Calculated properties

NiPtBi3 (P21/m), at 6 GPa
functional: r2SCAN
density of states within about 0.2 eV of the Fermi level: 0.438 states/eV per atom

AgIn8 (I4/mmm), under an applied pressure of 6 GPa
functional: BLYP
density of states within about 0.2 eV of the Fermi level: 0.409 states/eV per atom

Ta2P (I4/mcm)
functional: r2SCAN
density of states within about 0.2 eV of the Fermi level: 0.653 states/eV per atom

BaIrIn2 (Cmcm)
functional: WC
density of states within about 0.2 eV of the Fermi level: 0.527 states/eV per atom

Ti4Ge3O (Cmmm)
functional: MGGAC
density of states within about 0.2 eV of the Fermi level: 0.639 states/eV per atom

Ag8Sn (I4/mmm)
functional: WC
remark: doubtful
density of states within about 0.2 eV of the Fermi level: 0.238 states/eV per atom

MnFe4Pd2Ni (P4/mmm)
functional: TPSS
density of states within about 0.2 eV of the Fermi level: 0.703 states/eV per atom
spin polarisation near the Fermi level: -47.45 %
largest spin moment on one atom: 3.248 μB

Cd2SnS2Te (I4/mmm)
functional: r2SCAN
density of states within about 0.2 eV of the Fermi level: 0.097 states/eV per atom

TaNb2MoAs4 (Pmm2)
functional: PBEsol+SOC
remark: doubtful: the average over energy may be far from the value at the Fermi level itself, and can even change the other way
density of states within about 0.2 eV of the Fermi level: 0.374 states/eV per atom

Ti4Te5S (C2/m), on the lattice of Zr4Te5S
functional: r2SCAN
density of states within about 0.2 eV of the Fermi level: 0.570 states/eV per atom

La2Rh4FeSb3 (P-4m2), on the lattice of La2Rh4FeAs3
functional: revTPSS
density of states within about 0.2 eV of the Fermi level: 0.587 states/eV per atom
spin polarisation near the Fermi level: -11.42 %
largest spin moment on one atom: 2.737 μB

LuFeGe2 (Cmcm), ε_biax = -4.5% in the (001) plane, all other strains zero
functional: r2SCAN
density of states within about 0.2 eV of the Fermi level: 0.710 states/eV per atom
energy relative to the unstrained cell: 58.14 meV/atom
mean in-plane stress, positive in tension: -13.65 GPa

FeNiPt6 (I4/mmm)
functional: PBEsol+SOC
density of states within about 0.2 eV of the Fermi level: 1.006 states/eV per atom
largest spin moment on one atom: 3.095 μB
largest orbital moment on one atom, in size: 0.066 μB

FeRhPt (I4mm), shear strain of +1.2% between the [001] and [100] directions
functional: r2SCAN
remark: not the ground state
density of states within about 0.2 eV of the Fermi level: 0.671 states/eV per atom
mean Fermi velocity: 5.047 10⁵ m/s
spin polarisation near the Fermi level: -34.45 %
largest spin moment on one atom: 3.413 μB

Co2B (P6_3/mmc), in the Pt2B lattice
functional: r2SCAN+SOC
density of states within about 0.2 eV of the Fermi level: 0.729 states/eV per atom
largest spin moment on one atom: 1.556 μB
largest orbital moment on one atom, in size: 0.091 μB
experiment: unstrained Co2B (tetragonal I4/mcm): ordered moment = 0.76 μB (for Co, magnetization)

TaCu2 (Fd-3m)
functional: WC
density of states within about 0.2 eV of the Fermi level: 1.764 states/eV per atom

Ba2SrGaO (P4/mmm)
functional: LDA
density of states within about 0.2 eV of the Fermi level: 0.669 states/eV per atom
shear modulus (Hill average): 25.32 GPa
Young's modulus (Hill average): 63.98 GPa
elastic constant C11: 81.13 GPa
elastic constant C12: 16.76 GPa
elastic constant C13: 31.37 GPa

RbPrSe2 (R-3m)
functional: PBEsol+SOC
density of states within about 0.2 eV of the Fermi level: 2.123 states/eV per atom
largest spin moment on one atom: 1.892 μB
largest orbital moment on one atom, in size: 1.867 μB

MnCoCdSi (P4mm), +3.6% biaxial strain in the (100) plane
functional: LDA
density of states within about 0.2 eV of the Fermi level: 0.439 states/eV per atom
mean Fermi velocity: 3.862 10⁵ m/s
spin polarisation near the Fermi level: -5.35 %
largest spin moment on one atom: 2.404 μB

Pd2B (P6_3/mmc)
functional: r2SCAN
density of states within about 0.2 eV of the Fermi level: 0.484 states/eV per atom

FePt2Ga (I4/mmm), -2% uniaxial strain along [001]
functional: PBEsol
density of states within about 0.2 eV of the Fermi level: 0.868 states/eV per atom
mean Fermi velocity: 2.806 10⁵ m/s
spin polarisation near the Fermi level: -73.70 %
largest spin moment on one atom: 2.879 μB
magnetocrystalline anisotropy (positive for an easy axis): -0.638 meV/atom
magnetocrystalline anisotropy per volume (positive for an easy axis): -7.374 MJ/m³

Ti5Cd3 (Cmmm)
functional: LDA
density of states within about 0.2 eV of the Fermi level: 1.236 states/eV per atom

Co4AgNi (P-6m2)
functional: r2SCAN
density of states within about 0.2 eV of the Fermi level: 0.539 states/eV per atom
spin polarisation near the Fermi level: -50.86 %
shear modulus (Hill average): 76.30 GPa
Young's modulus (Hill average): 201.3 GPa
elastic constant C11: 339.4 GPa
elastic constant C12: 154.0 GPa

NbMo2S3Te2Se (Cm)
functional: OFR2
density of states within about 0.2 eV of the Fermi level: 0.338 states/eV per atom